r2SCAN predicts that Li4GaAl3O8 (R-3m, no. 166) has a mean atomic volume of 8 Å³ per atom.
r2SCAN gives Ti14W4B4C17 (R-3m) a mean atomic volume of 10 Å³ per atom.
r2SCAN+rVV10 gives Cd2Be3Se4S (P1, no. 1) a mean atomic volume of 20 Å³ per atom.
r2SCAN gives SrMg2AlN3 (Pnnm) a mean atomic volume of 13 Å³ per atom.
r2SCAN predicts that Zr5Hg2Pb2C2N2 (P-3m1, no. 164) has a mean atomic volume of 18 Å³ per atom.
r2SCAN gives KAg3Se2 (Fd-3m, no. 227) a mean atomic volume of 26 Å³ per atom. When KAg3Se2 (C2/m) is measured, the volume is 23.98 Å³/atom (diffraction).
r2SCAN+rVV10 gives ordered Sn0.125Ge0.875Te (R3m, no. 160) a mean atomic volume of 28 Å³ per atom.
r2SCAN+rVV10 gives WRe3ON7H4 (P3m1, no. 156) a mean atomic volume of 9 Å³ per atom.
r2SCAN predicts that Ti2VOs3 (P-3m1, no. 164) has a mean atomic volume of 14 Å³ per atom.
r2SCAN predicts that CTGS (Ca3Ga3TaSi2O14) has a mean atomic volume of 12 Å³ per atom. When it is measured, the volume is 12.34 Å³/atom (293 K, diffraction).
r2SCAN+rVV10 predicts that Sr3PbSe4 (Pm-3m) has a mean atomic volume of 30 Å³ per atom.
r2SCAN+U gives CeP2O7 (P212121, no. 19) a mean atomic volume of 17 Å³ per atom.
r2SCAN gives Na2ScInSe4 (P2/m) a mean atomic volume of 24 Å³ per atom.
r2SCAN gives Sr6Mg20In3 (R-3m, no. 166) a mean atomic volume of 28 Å³ per atom.
r2SCAN predicts that HfTa3PbB4 (Immm) has a mean atomic volume of 14 Å³ per atom.
r2SCAN+rVV10 predicts that PbCdBr4 (P212121, no. 19) has a mean atomic volume of 32 Å³ per atom.
r2SCAN predicts that Na4Al3Ge3O12(OH) (R3c) has a mean atomic volume of 15 Å³ per atom.
r2SCAN gives LaCuOS (P4/nmm) a mean atomic volume of 17 Å³ per atom. Experiment gives it a volume of 17.00 Å³/atom (diffraction).
r2SCAN predicts that zavaritskite (BiOF) (P4/nmm) has a mean atomic volume of 14 Å³ per atom. Measurements on it find a volume of 14.66 Å³/atom (diffraction).
r2SCAN gives Na6WSiS8 (I-4) a mean atomic volume of 22 Å³ per atom.
r2SCAN predicts that Ta2O5 (I4/mmm, no. 139) has a mean atomic volume of 14 Å³ per atom. In experiments on Ta2O5 (Pmmm), the volume is 12.73 Å³/atom (diffraction).
r2SCAN predicts that WSi3 (Cmcm, no. 63) has a mean atomic volume of 14 Å³ per atom.
r2SCAN+D3 predicts that Nb6C3P2SI (R3m) has a mean atomic volume of 15 Å³ per atom.
r2SCAN+rVV10 predicts that Ba2C3 (C2/m, no. 12) has a mean atomic volume of 20 Å³ per atom.